PBEsol predicts that monoclinic Ag₃As₁₁ (Cm, monoclinic) (+1% isotropic strain within the (001) plane) has a volume of 24 Å³ per atom.

PBEsol predicts that trigonal SrLaAg₂Ga₂ (P3̄m1, trigonal) (uniaxially strained by -1.2% along [112̄0]) (remark: doubtful: it relaxed to a cell whose proportions differ from the given one's by over 8%) has a lowest optical phonon at the zone centre (negative if imaginary) of 66.86 cm⁻¹.

As measured, unstrained AgAlS2 (I-42d) has a band gap of 3.13 eV (single crystal, room-temperature gap). WC gives trigonal silver aluminum sulfide (AgAlS₂) (P3m1, trigonal) (-1.6% isotropic strain within the (112̄0) plane) a theoretical smallest direct gap of 1.977 eV.

r²SCAN gives Rb2YScSe4 (P2/m) (+2.4% uniaxial strain along [001]) a lowest optical phonon at the zone centre (negative if imaginary) of 59.72 cm⁻¹, a mean electronic relative permittivity of 5.270 and a long-wavelength refractive index (mean over directions) of 2.296.

HSE06 gives tetragonal Ta₃NbRe₂ (P4/mmm, tetragonal) an elastic constant C33 of 391.9 GPa, an elastic constant C44 of 130.2 GPa, a Poisson's ratio (Hill average) of 0.286, a longitudinal speed of sound in a polycrystal of 5.062 km/s, a transverse speed of sound in a polycrystal of 2.771 km/s and an elastic Debye temperature of 359.9 K.

In experiments on TiB (Pnma), the volume is 10.67 Å³/atom (diffraction). LDA predicts that B27-titanium monoboride has a volume of 10 Å³ per atom.

In experiments on unstrained GaSe (P63mc), the volume is 24.41 Å³/atom (diffraction). PBEsol+D3 predicts that delta-GaSe (P63mc) (+2% uniaxial strain along [11-20]) has a volume of 24 Å³ per atom.

r²SCAN gives monoclinic Ca₂MnN₂ (C2/m, monoclinic) (remark: without LO-TO splitting) a highest zone-center phonon of 678 cm⁻¹.

BEEF-vdW predicts that monoclinic Bi₃SbO₂Te₄ (Cm, monoclinic) has a volume of 31 Å³ per atom.

WC predicts that rhombohedral SrSnTe₂ (R3̄m, rhombohedral) has a theoretical band gap of 1.1 eV.

r2SCAN+SOC gives Ca4Sn2Te7Se (Pm) a formation energy of -1.1 eV per atom.

PBEsol gives cubic lutetium fluoride (LuF₃) (Pm3̄m, cubic) (initially R3̄c) an energy relative to the Pm-3m structure of 0.00 meV/atom.

Measurements on LuVO4 (I41/a) at ambient pressure find a highest zone-centre phonon of 830 cm⁻¹ (Raman). HSE12s gives scheelite-type lutetium orthovanadate (5 GPa) (remark: without LO-TO splitting) a highest zone-center phonon of 917 cm⁻¹.

LDA predicts that monoclinic GaSeBr (P2₁/m, monoclinic) (at the lattice parameters of GaSeCl) (remark: without LO-TO splitting) has a highest zone-center phonon of 336 cm⁻¹.

LDA gives rhombohedral GaAl₄PSb₄ (R3m, rhombohedral) a volume of 26 Å³ per atom.

PBEsol gives monoclinic Cd₃SSeTe (Cm, monoclinic) an electron effective mass of 0.06 electron masses.